Calculated properties

compound & space group & case & functional & remark & result & observed \\
\hline
AgGaAl2S5 & P21 & - & HSE06 & - & E$_{form}$ -0.92 eV/atom & - \\
RhPt4 & I4/m & (121) surface & r2SCAN & - & specific surface energy 1.75 J/m2 & - \\
tetragonal chromium titanium nitride (CrTi$_4$N$_5$) & I4/mmm & - & r2SCAN & - & E$_{form}$ -1.71 eV/atom & - \\
orthorhombic silicon disulfide & Ibam & - & r2SCAN & - & incompressibility 11 GPa & - \\
orthorhombic CF$_2$O$_4$S (113) & Cmm2 & - & r2SCAN+rVV10 & - & specific surface energy 0.12 J/m2 & - \\
monoclinic Al$_4$Ge$_3$O$_{12}$ & P2/m & - & HSE06 & - & calculated E$_g$ (direct) 4.79 eV & - \\
trigonal lutetium silver scandium sulfide (LuAg$_4$Sc$_3$S$_8$) & P3m1 & (02$\bar{2}$1) facet & r2SCAN & - & specific surface energy 0.44 J/m2 & - \\
tetragonal bismuth oxychloride & - & - & r2SCAN+D4 & - & volumetric mass density 7.70 g/cm^3; E$_{compound}$ − E$_{competing}$ phases -112 meV per atom & density 7.72 g/cm³ (288 K) \\
orthorhombic palladium zinc arsenide (Pd$_{30}$Zn$_4$As) & Amm2 & (100) facet & PET-MAD, on structures that it relaxed and DFT didn't & on the first side of (100) & energy barrier for dissociating gaseous H$_2$ on the surface from a machine learning force field (MLFF), with structures optimised by the same model 0.00 eV & - \\
GaAl2Sb3 & Cc & (13-3) surface & r2SCAN+rVV10 & - & specific surface energy 0.74 J/m2 & - \\
FeCo2Si6 & P-3m1 & - & r2SCAN & - & cell volume per atom 12.6 Å3/atom & - \\
U5Si4 & P6/mmm & - & r2SCAN & - & net spin moment 0.00 Bohr magnetons per atom & - \\
Sc2NiSi6 & Cmmm & (151) surface, no spin & r2SCAN & - & specific surface energy 1.45 J/m2 & - \\
monoclinic As$_5$Cd$_6$I$_5$Si$_2$ & C2 & - & r2SCAN+rVV10 & - & cell volume per atom 30.1 Å3/atom & - \\
rhombohedral tantalum hemicarbide & R$\bar{3}$m & - & r2SCAN & - & cell volume per atom 13.9 Å3/atom & Ta2C (P-3m1): volume 13.77 Å³/atom (293 K, diffraction) \\
rhombohedral FN$_3$SrTh$_2$ & R$\bar{3}$m & - & HSE06 & - & calculated E$_g$ (direct) 2.87 eV; bandgap calculated with spin–orbit coupling (SOC) 2.14 eV & - \\
rhombohedral nickel gallium boride (Ni$_{21}$Ga$_7$B) & R$\bar{3}$ & - & r2SCAN & - & volumetric mass density 9.05 g/cm^3; E$_{compound}$ − E$_{competing}$ phases 10 meV per atom; cohesive energy per atom 4.53 eV/atom; DOS at E$_F$ 0.64 per eV per atom & - \\
CuAu-I ordered In$_{0.5}$Ga$_{0.5}$As & - & - & r2SCANh & - & cell volume per atom 25.3 Å3/atom & - \\
orthorhombic diiron arsenide (102) & Amm2 & - & r2SCAN & - & specific surface energy 0.72 J/m2 & - \\
monoclinic Po$_2$Rb$_3$Sc$_3$Se$_4$ & C2/m & - & r2SCAN & - & E$_{form}$ -1.61 eV/atom & - \\
monoclinic nickel tantalum oxide (Ni$_3$Ta$_7$O$_{20}$) & P2/c & - & r2SCAN & - & volumetric mass density 8.58 g/cm^3; E$_{compound}$ − E$_{competing}$ phases 100 meV per atom; cohesive energy per atom 6.86 eV/atom; DOS at E$_F$ 0.16 per eV per atom & - \\
orthorhombic magnesium beryllium hydride (MgBeH$_4$) & Pnma & - & HSE06 & - & calculated E$_g$ (direct) 5.48 eV & - \\
PbMg3Cd4Zn8Se16 & P-4m2 & - & HSEsol & - & net spin moment 0.00 Bohr magnetons per atom & - \\
orthorhombic barium zinc oxide (Ba$_4$ZnO$_5$) & Imm2 & (141) facet & r2SCAN & perhaps lowered by a distortion & specific surface energy 0.67 J/m2 & - \\